DFT results

Bi2O3 (C2/c, monoclinic); PBE; cell volume per atom: 17.4 A^3/atom [lab value: Bi2O3 (P-421c): volume = 16.88 Å³/atom (diffraction)]
CaGeF6 (Pna21, orthorhombic); r2SCAN; density ρ: 3.36 g/cm3; cohesive energy Ec: 4.69 eV/atom